First-principles data

Task: estimate the DFT-r2SCAN result for tetragonal YNi2 [I4/mmm, No. 139].
Answer: cell volume per atom 16.5 Å3/atom
As measured, YNi2 (Fd-3m) has a volume of 15.36 Å³/atom (diffraction).

Task: estimate the DFT-r2SCAN result for hexagonal TaWAs2 [P-6m2, No. 187].
Answer: cell volume per atom 16.8 Å3/atom

Task: estimate the DFT-r2SCAN result for monoclinic ordered Ga0.5Al0.5S [C2/m, No. 12].
Answer: cell volume per atom 24.2 Å3/atom

Q: What does DFT-r2SCAN give for cubic PtCdBi [F-43m, No. 216]?
A: The cell volume per atom is 23.5 Å3/atom.

Q: What does DFT-r2SCAN give for ThSi2-type BaGe2 [I41/amd]?
A: The cell volume per atom is 28.2 Å3/atom.
Experiment gives it a volume of 27.76 Å³/atom (diffraction).

Q: What does r2SCAN+rVV10 give for monoclinic ordered CuGaTe1.5S0.5 [C2, No. 5]?
A: The cell volume per atom is 24.5 Å3/atom.

Q: What does DFT-r2SCAN give for InPb3 [R-3m]?
A: The cell volume per atom is 30.1 Å3/atom.

Task: estimate the DFT-r2SCAN result for Y3PS3 [Pm-3m].
Answer: cell volume per atom 24.4 Å3/atom

Q: What does r2SCAN+rVV10 give for tetragonal Cs3HgH4Cl [I4/mcm, No. 140]?
A: The cell volume per atom is 27.7 Å3/atom.

Task: estimate the r2SCAN+rVV10 result for trigonal CaAs2O6 [P-31m, No. 162].
Answer: cell volume per atom 11.4 Å3/atom

Task: estimate the DFT-r2SCAN result for triclinic NaCa4(BO3)3 [P1, No. 1].
Answer: cell volume per atom 11.6 Å3/atom
Experimentally, NaCa4(BO3)3 (Ama2) has a volume of 11.50 Å³/atom (295 K, diffraction).

Task: estimate the DFT-r2SCAN result for orthorhombic Ba3Sr2Ge3 [Fmm2, No. 42].
Answer: cell volume per atom 36.2 Å3/atom

Task: estimate the r2SCAN+U result for triclinic Mn2FeMoO6 [P1, No. 1].
Answer: cell volume per atom 11.2 Å3/atom

Task: estimate the DFT-r2SCAN result for rhombohedral Sb2O3 [R32, No. 155].
Answer: cell volume per atom 22.4 Å3/atom
When Sb2O3 (Fd-3m) is measured, the volume is 17.34 Å³/atom (diffraction).

Task: estimate the DFT-r2SCAN result for orthorhombic Cs3NaTiO4 [Pnma, No. 62].
Answer: cell volume per atom 22.9 Å3/atom

Task: estimate the DFT-r2SCAN result for tetragonal BaMo2N4 [I422, No. 97].
Answer: cell volume per atom 19.0 Å3/atom

Q: What does DFT-r2SCAN give for monoclinic Ra2TiO4 [C2/m, No. 12]?
A: The cell volume per atom is 19.0 Å3/atom.

Task: estimate the r2SCAN+rVV10 result for TlMgMoO4(OH) [Pna21] (no spin).
Answer: cell volume per atom 14.4 Å3/atom

Q: What does r2SCAN+rVV10 give for RbK2F7 [C2/m]?
A: The cell volume per atom is 15.7 Å3/atom.

Task: estimate the r2SCAN+D4 result for monoclinic HgAuPS4 [C2, No. 5].
Answer: cell volume per atom 24.6 Å3/atom

Q: What does DFT-r2SCAN give for rhombohedral ZnAlAsTe [R3m, No. 160]?
A: The cell volume per atom is 25.5 Å3/atom.

Task: estimate the DFT-r2SCAN result for trigonal SrAuGeH [P3m1, No. 156].
Answer: cell volume per atom 19.0 Å3/atom

Q: What does DFT-r2SCAN give for hexagonal TiNbIn [P63/mmc, No. 194]?
A: The cell volume per atom is 18.4 Å3/atom.

Q: What does DFT-r2SCAN give for Y2Pt [Pnma]?
A: The cell volume per atom is 25.2 Å3/atom.

Q: What does DFT-r2SCAN give for hexagonal Zr5Sn3Si [P63/mcm, No. 193]?
A: The cell volume per atom is 21.3 Å3/atom.

Q: What does DFT-r2SCAN give for tetragonal ordered RhGa0.5Al0.5 [P4/mmm, No. 123]?
A: The cell volume per atom is 13.3 Å3/atom.

Task: estimate the r2SCAN+rVV10 result for Y6Cu3I25 [Cm].
Answer: cell volume per atom 42.0 Å3/atom

Task: estimate the DFT-r2SCAN result for KBaVO4 [Pnma].
Answer: cell volume per atom 17.0 Å3/atom
When it is measured, the volume is 16.99 Å³/atom (diffraction).

Task: estimate the DFT-PBE result for rhombohedral InZrS2 [R-3m, No. 166].
Answer: cell volume per atom 23.9 Å3/atom

Q: What does r2SCAN+rVV10 give for trigonal In2MoS2 [P3m1, No. 156]?
A: The cell volume per atom is 21.1 Å3/atom.

Task: estimate the r2SCAN+U result for Zn2VPO6 [R3].
Answer: cell volume per atom 9.1 Å3/atom

Task: estimate the r2SCAN+rVV10 result for CuPO2F2 [Cmcm].
Answer: cell volume per atom 14.1 Å3/atom